A two-dimensional crystal of ordered GaSe0.5S0.5 (space group P-3m1, #164) (2 layers) was studied in PBEsol+D3(BJ), where its electron affinity χ equals 3.89 eV.
Within LDA, CaBi intermetallic (space group P63/mmc, #194) is found to have a near-Fermi-level density of states (DOS, window half-width ≈ 0.2 eV) of 0.356 states/eV per atom and an average v_F of 7.533 10⁵ m/s.
IrRh4Cu2 intermetallic (space group Imm2, #44) was studied in PBEsol, where its atomic volume equals 13.1 Å^3/atom.
A (101) slab of tungsten digermanide (WGe2) (space group I4/mmm, #139) (9.2 Å film) was studied in PET-OMAD-S (machine-learned potential), where its γ_surf equals 1.75 J/m².
The neutral S vacancy (V_S) (3-fold site) in ZrSnS2Se2 (space group Cc, #9) (24-atom cell, from the pure elements) was studied in rev-vdW-DF2 (remark: doubtful: it includes the strain energy of another functional's geometry), where its formation energy equals 1.47 eV.
Within PET-OMat-S (machine-learned potential), the neutral Mg vacancy (V_Mg) in ordered Mg0.25Zn0.75Se (space group P-43m, #215) (32-atom cell, from the pure elements) is found to have a formation energy of 4.36 eV.
YLu2Sc3Pd6 (space group Immm) was studied in PET-OMAD-S (machine-learned potential), where its formation enthalpy equals -0.88 eV per atom.
the (11-20) MAX-phase V2GaC surface (4.4 Å film) was studied in PBEsol, where its near-Fermi-level density of states (DOS, window half-width ≈ 0.2 eV) equals 0.492 states/eV per atom.
A (0001) slab of Rh2Ni3 intermetallic (about 10 Å thick ({111} on the underlying cubic axes)) was studied in HISS, where its calculated E_gap equals 0.00 eV.
Within HSE06+D3(BJ), the neutral W vacancy (V_W) (next to 1 S and 5 Se) in TaW3S3Se5 (space group Pm, #6) (24-atom cell, from the pure elements) (remark: doubtful: it includes the strain energy of another functional's geometry) is found to have a formation energy of 5.56 eV.
A (110) slab of Ru2CoNi2Al5 intermetallic (space group P4/mmm, #123) (6.2 Å film) was studied in HSE06 (remark: doubtful: it includes the strain energy of another functional's geometry), where its γ_surf equals 2.11 J/m².
Within r2SCAN, the (11-20) Nb4InB2P surface (space group P-6m2, #187) (4.9 Å film) is found to have a near-Fermi-level density of states (DOS, window half-width ≈ 0.2 eV) of 0.509 states/eV per atom.
The (110) surface of Ge2Si3 (space group C2/c) (14.0 Å film, hydrogen-capped) was studied in HSE06, where its ionization potential equals 4.96 eV.
Within r2SCAN, a (010) slab of MgAg5Ga6 intermetallic (space group C2/m, #12) (4.4 Å film) is found to have a ⟨d_NN⟩ of 2.802 Å, a slab thickness between the outermost nuclei of 3.147 Å and a shortest interatomic distance of 2.774 Å.
Within PBEsol, the neutral C vacancy (V_C) (next to 6 Ti) in titanium tantalum carbide (Ti7TaC4) (space group R3m, #160) (24-atom cell, from the pure elements) is found to have a formation energy of 2.98 eV.
A Sn-on-Al substitution (Sn_Al) (15-fold site) in iridium aluminum germanide (Ir2Al8Ge) (space group C2/m, #12) (4.17% Sn) was studied in mBEEF, where its near-Fermi-level density of states (DOS, window half-width ≈ 0.4 eV) equals 0.226 states/eV per atom.
F substituting for O (next to 2 Sn) in Ba3ScSn2O9 (space group P-3m1) (1 in 18) was studied in PBEsol, where its near-Fermi-level density of states (DOS, window half-width ≈ 0.4 eV) equals 0.474 states/eV per atom.
Within HSE06+D3(BJ), a Cl-on-Te substitution (Cl_Te) in skippenite (Bi2Se2Te) (space group R-3m, #166) (25% Cl) is found to have a calculated widest band gap in the vicinity of the Fermi level of 0.605 eV and a calculated energy separation between the highest filled and lowest empty states of 0.000 eV. When undoped Bi2Se2Te (alloy, R-3m) is measured, the band gap is 0.25 eV (ARPES at 10-80 K).
An In-on-Be substitution (In_Be) in sodium beryllium phosphide (NaBeP) (space group P-6m2, #187) (1 in 12) was studied in HSE06, where its calculated widest band gap in the vicinity of the Fermi level equals 0.905 eV and its calculated energy separation between the highest filled and lowest empty states equals 0.000 eV.
A Ni-on-Zn substitution (Ni_Zn) in LaPt2Zn2 intermetallic (space group I4/mmm, #139) (1 in 10) was studied in HSE06, where its near-Fermi-level density of states (DOS, window half-width ≈ 0.4 eV) equals 0.388 states/eV per atom.
Within MS1, a (110) slab of AuIn6Bi2 intermetallic (space group P2/m, #10) (7.6 Å film) is found to have a near-Fermi-level density of states (DOS, window half-width ≈ 0.2 eV) of 0.375 states/eV per atom.
A (101) slab of Mg4GaSn intermetallic (space group P4/mmm, #123) (3.8 Å film) was studied in HSE06, where its near-Fermi-level density of states (DOS, window half-width ≈ 0.2 eV) equals 0.492 states/eV per atom.
A Mo-on-In substitution (Mo_In) in hexagonal InGaO3 (space group P63/mmc, #194) (1 in 6) was studied in TASK, where its total spin moment per cell equals 3.002 μB and its largest atomic spin magnetic moment equals 2.671 μB.
Within HISS, a (11-20) slab of CoCu6Al intermetallic (space group R-3m, #166) (6.0 Å film) is found to have a magnetization M of 0.24 μ_B/atom.
A (110) slab of RhPt2Ni2Al5 intermetallic (space group P4/mmm, #123) (8.3 Å film) was studied in HSEsol+SOC, where its E_vac − E_F equals 4.94 eV.
UAl3 (space group Pm-3m) was studied in HSE06 (remark: not the ground state; doubtful: it includes the strain energy of another functional's geometry), where its formation enthalpy equals -0.42 eV per atom. When it is measured, the formation enthalpy is -25.2 kcal/mol.
Within SevenNet-0 (machine-learned potential), a Nb-on-Hf substitution (Nb_Hf) in barium hafnium sulfide (BaHfS3) (space group Cmmm, #65) (1 in 6) is found to have a substitution energy of 2.26 eV.
Within PET-OMat-S (machine-learned potential), ordered Ca2Au3InAl3.5Ga0.5 (space group I-42m, #121) is found to have an atomic volume of 21.2 Å^3/atom.
Within HSE06, a Mg-on-Si substitution (Mg_Si) in titanium disilicide (TiSi2) (space group P3212, #153) (1 in 18) is found to have a near-Fermi-level density of states (DOS, window half-width ≈ 0.4 eV) of 0.359 states/eV per atom.
Within r2SCAN, a Bi-on-Sn substitution (Bi_Sn) in ordered Rh2ZnSn0.5Si0.5 (space group P4/mmm, #123) (1 in 4) is found to have a near-Fermi-level density of states (DOS, window half-width ≈ 0.4 eV) of 0.315 states/eV per atom.
Within r2SCAN, BaPtAuBiSb (space group P21/m, #11) is found to have a formation enthalpy of -0.76 eV per atom.
A sheet of Cu2SnBr6 (space group R-3) (2 layers) was studied in rVV10, where its E_vac − E_F equals 6.05 eV.